First-principles data

Al2 Ti1 V1 (space group P4/mmm), Hf on the Ti site, 1 in every 9 substituted; r²SCAN+D3(BJ)-ATM; substitution energy 0.4 eV
Au1 Rh1 Zr1 (space group I4mm), (100) surface, thickness t = 8.5 Å; r2SCAN; work function 3.9 eV
Ag2 Au1 Cu1 (space group P4/mmm); MACE-MPA-0 (machine-learned potential); volume 17 Å³/atom
chalcopyrite CdSnP2 (space group I-42d), As on the P site, 1 in every 16 substituted; r2SCAN; lattice constant a 5.950 Å; lattice constant c 11.61 Å; mean distance from the doped site to its 4 nearest neighbours 2.622 Å; change in volume per atom 0.663 %
InGa5PAs5 (space group Pm), neutral Ga vacancy (site 3 of 5), 24-atom cell; PBEsol; computed widest gap near the Fermi level 0.294 eV; computed gap between filled and empty levels 0.000 eV
Fe1 Ga3 (space group P42/mnm); PBEsol; density 7.146 g/cm³; mean distance to the nearest neighbour 2.349 Å; lattice constant a 6.175 Å; lattice constant c 6.460 Å; mean distance from Fe to its 9 nearest neighbours 2.439 Å [measured: a = 6.263, c = 6.555 Å (diffraction)]
In1 Pt1 V6 (space group Pm-3), Pd on the Pt site, 1 in every 4 substituted; r²SCAN+D3(BJ)+SOC (remark: doubtful: it includes the strain energy of another functional's geometry); substitution energy 1.5 eV
In1 Ta3 (space group Pm-3n), Mg on the In site, 1 in every 8 substituted; PBEsol; substitution energy 0.9 eV
BaCeN2 (space group P63/mmc), (11-20) surface, 3.6 Å film; HISS; computed smallest direct gap 1.449 eV
O1 Pt6 S7 (space group R32); SevenNet-l3i5 (machine-learned potential); highest zone-centre vibration of the computed cell 433.8 cm⁻¹
Bi2 Mg6 Rh1 (space group P-62m), (10-10) surface, thickness t = 21.1 Å; r²SCAN+SOC; density of states within about 0.2 eV of the Fermi level 0.242 states/eV per atom
Na6Ag6Mn6Te11S (space group P31m); r2SCAN (remark: not the ground state); largest spin moment on one atom 4.535 μB